Computed values

[r2SCAN+rVV10, corrected for spin-orbit coupling] calcium metatantalate (Pnma): E_form = -3.3 eV per atom
[PBE+D3] lanthanum hafnate pyrochlore: mean atomic volume = 14 Å³ per atom
[HSE06 hybrid DFT] T′-neodymium cuprate (I4/mmm), lattice parameters and atomic positions from r2SCAN+D3 (remark: on the structure from r²SCAN+D3, of the electrons alone, at long wavelengths): optical index n = 2.17, refractive index anisotropy (Δn) = 0.265
[LC-ωPBE] rhombohedral boron carbide (R-3m), using the r²SCAN-relaxed structure: calculated minimum direct band gap = 7.52 eV [experiment: band gap = 2.09 eV (optical measurements)]
[rev-vdW-DF2] Ag1 Ge1 Yb1 (P-62m): spin moment at the Yb site = 0.00 μ_B [experiment: ordered moment = 1.62 μB (for Yb, neutron diffraction)]
[SCAN] erbium monosilicide (Cmcm): lattice parameter a = 4.203 Å, cell parameter along the b axis = 10.350 Å, c lattice constant = 3.772 Å [experiment: a = 4.195, b = 10.353, c = 3.779 Å (diffraction, on the paper's own axes)]
[MS2] 3C-silicon carbide: mean atomic volume = 10 Å³ per atom [experiment: volume = 10.35 Å³/atom (diffraction)]
[RPBE] antifluorite sodium telluride: mean atomic volume = 35 Å³ per atom [experiment: volume = 32.60 Å³/atom (diffraction)]
[DFT (PBE)] palladium ditelluride (P-3m1): mean atomic volume = 25 Å³ per atom [experiment: volume = 23.90 Å³/atom (113 K, diffraction)]
[r2SCAN+D4] In1 K1 O6 Te2 (Pnma): lattice parameter a = 13.271 Å, cell parameter along the b axis = 5.849 Å, c lattice constant = 8.185 Å [experiment: a = 13.304, b = 5.834, c = 8.251 Å (298 K, diffraction, on the paper's own axes)]
[optB88-vdW] B1 barium telluride: E_form = -1.9 eV per atom [experiment: formation enthalpy = -64.4 kcal/mol (298 K)]
[AM05] NbCo3 (P63mc): spin moment at the Nb site = 0.17 μ_B, spin moment at the Co site = 1.33 μ_B
[PBE+U] Ba1 Co1 F4 (Cmc2_1): calculated minimum direct band gap = 3.64 eV
[RPBE] MoSi2-type Hf2Cu: lattice parameter a = 3.207 Å, c lattice constant = 11.315 Å [experiment: a = 3.17, c = 11.133 Å (diffraction)]
[revPBE+D3] palladium iodate (Pbca): lattice parameter a = 5.812 Å, cell parameter along the b axis = 6.037 Å, c lattice constant = 15.217 Å [experiment: a = 5.839, b = 6.037, c = 15.071 Å (293 K, diffraction, on the paper's own axes)]
[r2SCAN meta-GGA] cubic rubidium hexabromotellurate: E_form = -1.2 eV per atom